DFT results

## ordered Al0.5Ga0.5N (space group P3m1, No. 156), -0.5% uniaxial strain along [1-100]
LDA results
calculated Eg: 3.16 eV

## Cu2In3Sn (space group Amm2), at 1.5 GPa
r2SCAN results
calculated Eg: 0.00 eV

## intermetallic IrCuAl2 (space group P63mc, No. 186), +2.4% uniaxial strain along [1-100]
PBEsol results
calculated Eg: 0.00 eV

## cubic PbKCl3
PBEsol results
calculated Eg: 1.75 eV

## rock-salt SrTe, +1.6% biaxial strain in the (001) plane, other dimensions held
HSE06@PBE results
calculated Eg: 2.47 eV
measured: unstrained SrTe (Fm-3m): smallest direct gap = 3.6 eV (optical spectroscopy)

## LaAlInN3 (space group P3m1)
PBE0@PBE results
calculated Eg: 2.32 eV

## AlBN2 (space group P3m1, No. 156), -3% biaxial strain in the (0001) plane
GLLB-SC results
calculated Eg: 5.73 eV

## Hg3S2Se (space group I-4m2, No. 119), on the lattice of Cd3S2Se
r2SCAN+D3(BJ) results
calculated Eg: 0.00 eV

## PbMgCl2Br2 (space group Cm, No. 8), on the lattice of MgCdCl2Br2
HSE06@PBE results
calculated Eg: 3.51 eV

## intermetallic GaTa (space group Pmmn, No. 59), on the lattice of TiTa
PBE results
calculated Eg: 0.00 eV

## SiO2 (space group C2/c), -2.25% biaxial strain in the (001) plane, other dimensions held
HSE06 results
calculated Eg: 7.41 eV
measured: unstrained SiO2 (amorphous, fused silica): band gap = 8.9 eV

## Mo2S3Se (space group P3m1), +3% biaxial strain in the (0001) plane
PBE0@PBE results
calculated Eg: 1.43 eV
measured: Mo2S3Se (alloy, P63/mmc): optical gap = 1.79 eV (1 layer, photoluminescence)

## Al5GaP6 (space group P31m), +1.6% biaxial strain in the (0001) plane
HSE06 results
calculated Eg: 2.46 eV

## ordered Zr0.5Ti0.5C (space group Pmmn, No. 59)
PW91 results
calculated Eg: 0.00 eV

## scandium gallium nitride (ScGa2N3) (space group P3m1, No. 156)
GW (G0W0 from PBE) results
calculated Eg: 3.02 eV

## ordered CdSe0.2Te0.8 (space group I4/mmm, No. 139), at 3 GPa
revTPSS results
calculated Eg: 0.00 eV
measured: CdSe0.2Te0.8 (alloy, F-43m) at ambient pressure: band gap = 1.43 eV (photoluminescence)